Computed values

## BaFeSi4O10 [P4/ncc]
PBE+U results
bulk elastic modulus: 81 GPa
measured: bulk modulus = 62 GPa (gillespite I (tetragonal), single crystal, isothermal, static compression)

## bismuthinite (Bi2S3) [Pnma]
PBE0, Reuss's bound, as under hydrostatic pressure results
bulk elastic modulus: 20 GPa
measured: bulk modulus = 36.6 GPa (pressure-volume equation of state)

## YBCO (Ba2YCu3O7)
PBE+D3, Reuss's bound, as under hydrostatic pressure results
bulk elastic modulus: 117 GPa
measured: bulk modulus = 70.8 GPa (295 K, bulk YBCO with microcracks)

## cubic RuO₂ [Pa3̄]
r2SCANh results
bulk elastic modulus: 298 GPa
measured: bulk modulus = 399 GPa (cubic Pa-3)

## BeAl2O4 [Pnma]
LAK results
bulk elastic modulus: 236 GPa
measured: bulk modulus = 242 GPa (high-pressure X-ray diffraction)

## wurtzite InN [P63mc]
revPBE+D3 results
bulk elastic modulus: 127 GPa
measured: bulk modulus = 139 GPa (wurtzite, from measured elastic constants)

## scheelite-type PbWO₄
PET-MAD, Reuss's bound at 300 K, on a structure that the potential relaxed and DFT didn't results
bulk elastic modulus: 70 GPa
measured: bulk modulus = 64 GPa (single crystal, high-pressure single-crystal X-ray diffraction)

## orthorhombic InVO₄
HSEsol results
bulk elastic modulus: 93 GPa
measured: bulk modulus = 69 GPa (powder, synchrotron X-ray diffraction in a diamond-anvil cell)